Formula  Symmetry  Case  Method  Remark  Result  experiment
zinc-blende AlP  -  (110) plane strained biaxially by +0.8%  PET-OMAD-S (machine-learned potential)  without LO-TO splitting  highest Γ-point phonon frequency 427 1/cm  unstrained AlP (zincblende, F-43m): zone-centre TO phonon 54.5 meV
anduoite (RuAs2)  -  (001) plane strained biaxially by +1%  DFT (PBEsol)  -  minimum optical phonon frequency ω_min at the Γ point (imaginary modes negative) 126.9 1/cm; average lattice thermal conductivity at 300 K 30.34 W/mK; directionally averaged lattice thermal conductivity at 300 K without isotope scattering 32.27 W/mK  unstrained RuAs2 (Pnnm): thermal conductivity 16 W/(m K) (polycrystal, 295 K, laser flash)
Li  Im-3m  +1.6% biaxial strain in the (001) plane  rev-vdW-DF2  -  in-plane ρλ product 9.423 10⁻¹⁶ Ω m²; ρ × λ parallel to the c axis 9.322 10⁻¹⁶ Ω m²; total energy per atom referenced to zero strain -0.411 meV per atom; mean biaxial stress (tension positive) -0.091 GPa  -
normal spinel TiMg2O4  -  -  mBJ  doubtful  conduction-band effective mass 4.34 m₀  -
α-AlF3  R-3c  under an applied pressure of 2.5 GPa  PET-MAD-S 1.6+D3(BJ) (machine-learned potential)  -  minimum optical phonon frequency ω_min at the Γ point (imaginary modes negative) 171.8 1/cm; average lattice thermal conductivity at 300 K 23.97 W/mK; basal-plane (⊥ c) lattice thermal conductivity at T = 300 K 19.90 W/mK; κL along the c axis at 300 K 32.10 W/mK; directionally averaged lattice thermal conductivity at 300 K without isotope scattering 23.97 W/mK  AlF3 (phase not stated): thermal conductivity 0.31 W/(m K) (cross-plane, 0.194-0.544 um film on sapphire)
D022 NbAl3  I4/mmm  at 15 GPa  DFT-LDA  doubtful  electronic density of states near the Fermi level (within about 0.2 eV) 0.116 states/eV per atom  -
hexagonal VB2  -  -  vdW-DF-cx  -  V/N 7.8 Å³/atom  volume 7.82 Å³/atom (diffraction)
LaPb3  Pm-3m  -  DFT-LDA  -  V/N 28.1 Å³/atom  volume 29.52 Å³/atom (diffraction)